Al4YLa3O12 in Im-3m, P = 3 GPa; PBEsol; volume: 10.4 Å³ per atom
GaFe2InO6 in P-3m1, +1.5% (10-10) biaxial strain; PBE (remark: doubtful); density of states within about 0.2 eV of the Fermi level: 0.566 states/eV per atom; spin polarisation near the Fermi level: 25.21 %
SnAs2Te4 in I-4m2; PET-OMAD-S (machine-learned potential) (remark: without LO-TO splitting); highest zone-center phonon: 136 cm⁻¹
alpha-ZrSi in Pnma; PBEsol; volume: 17.3 Å³ per atom; vs experimental value: volume 17.41 Å³/atom (diffraction)
palladium silicide (Pd2Si) in Fm-3m, +1.5% biaxial strain parallel to (001), zero out-of-plane strain; PBE (remark: without LO-TO splitting); highest zone-center phonon: 287 cm⁻¹
CdGeO2Br2 in Pmm2, P = 1.5 GPa; r2SCAN+rVV10; calculated band gap: 0.26 eV
HfFe2Si2 in Pbcm; PBE; lattice constant a: 7.431 Å; lattice constant b: 7.019 Å; lattice constant c: 5.030 Å; vs experimental value: a = 7.445, b = 7.054, c = 5.057 Å (orthorhombic HfFe2Si2 type, powder X-ray diffraction, on the paper's own axes)
TiSi2O6 in C2, +1.5% biaxial strain in the (001) plane; HSE03; calculated smallest direct gap: 5.546 eV
B2NP in P3m1; PBEsol; density of states within about 0.4 eV of the Fermi level: 0.035 states/eV per atom
MoVN2 in P-3m1, +3% (0001) biaxial strain; CHGNet 0.3.0 (machine-learned potential) (remark: without LO-TO splitting); highest zone-center phonon: 508 cm⁻¹
RuVSi in F-43m; r2SCAN; density of states within about 0.2 eV of the Fermi level: 1.449 states/eV per atom; mean Fermi velocity: 2.368 10⁵ m/s
Ni3Pd in Cmmm; r2SCAN; density of states within about 0.2 eV of the Fermi level: 1.357 states/eV per atom; mean Fermi velocity: 2.672 10⁵ m/s; spin polarisation near the Fermi level: -79.67 %; largest spin moment on one atom: 0.859 μB
Tl3AsSe2S in Cm; RPBE; hole mass (harmonic mean over directions): 0.672 m_e
tetragonal strontium titanate in I4/mcm, +1.5% (001) biaxial strain; PBEsol; calculated smallest direct gap: 1.788 eV; vs experimental value: unstrained SrTiO3 (perovskite, I4/mcm): band gap 3.26 eV (single crystal, 3 K, optical absorption)
MgZnBr2I2 in Pmm2; HSE06@PBE; calculated smallest direct gap: 3.507 eV
ScInN2 in R-3m, -2% biaxial strain in the (0001) plane; MACE-MPA-0 (machine-learned potential); energy relative to the unstrained cell: 13.27 meV/atom; mean in-plane stress, positive in tension: -9.074 GPa
FeRhSr3O6 in R-3c; PBE+U; volume: 13.7 Å³ per atom
PbSiGe6 in Amm2, uniaxial [010] strain of +1.6%; GFN1-xTB (tight binding); energy relative to the unstrained cell: 1.415 meV/atom; uniaxial stress, positive in tension: 1.038 GPa
CuNi2AuSn2 in P-3m1; r2SCAN (remark: doubtful: it includes the strain energy of another functional's geometry); formation energy: 0.00 eV per atom
Sn2MgCa in P4/mmm, lattice fixed to that of CaZnSn2; PBEsol; density of states within about 0.2 eV of the Fermi level: 0.416 states/eV per atom
PdPtCs4 in R-3m; PBEsol; density: 5.306 g/cm³; mean distance to the nearest neighbour: 3.456 Å; lattice constant a: 5.686 Å; lattice constant c: 27.93 Å; mean distance from the Cs site to its first shell of neighbours: 3.703 Å
CuPb2TeO6 in I4/m, +1% (001) biaxial strain; r2SCAN+rVV10; electron effective mass: 1.24 electron masses
CdZnTe2 in R3m, -2.25% biaxial strain in the (0001) plane, other dimensions held; bond-order (force field); lowest optical phonon at the zone centre (negative if imaginary): 61.61 cm⁻¹
B1 rubidium chloride; PBE; volume: 37.6 Å³ per atom; vs experimental value: volume 35.63 Å³/atom (diffraction)